First-principles data

Pd6Si2Ge in P-62c, hexagonal by revTPSS (remark: doubtful: it includes the strain energy of another functional's geometry) => heat of formation -0.7 eV per atom
In2GaPAs2 in Immm, orthorhombic by GGA-PBEsol => heat of formation 0.0 eV per atom
InGaNAs in P3m1, trigonal by r²SCAN (remark: doubtful: it includes the strain energy of another functional's geometry) => heat of formation -0.1 eV per atom
Ba2PbGeF12 in C2/m, monoclinic by GGA-PBEsol => heat of formation -2.9 eV per atom
LaCuSbCl in R3m, rhombohedral by WC (remark: doubtful: it includes the strain energy of another functional's geometry) => heat of formation -0.6 eV per atom
MgCuP in Pnma, orthorhombic by MACE-MPA-0 (machine-learned potential) => heat of formation -0.4 eV per atom
Co2WMoO8 in P2, monoclinic by GGA-PBEsol (remark: doubtful: it includes the strain energy of another functional's geometry) => heat of formation -1.6 eV per atom
V2AlC MAX phase by MS2 => heat of formation -0.5 eV per atom; vs measured: formation enthalpy -188.3 kJ/mol (298 K, from measured equilibrium temperature)
Fe2AsO5 in Imma, orthorhombic by GGA-PBEsol => heat of formation -1.2 eV per atom
C15 CaPd2 in Fd-3m, cubic by r²SCAN => heat of formation -0.7 eV per atom
Ga2TeSe in R3m by rVV10 => heat of formation -0.4 eV per atom
AuBiSSe in R3m, rhombohedral by PBE+D3(BJ) => heat of formation 0.0 eV per atom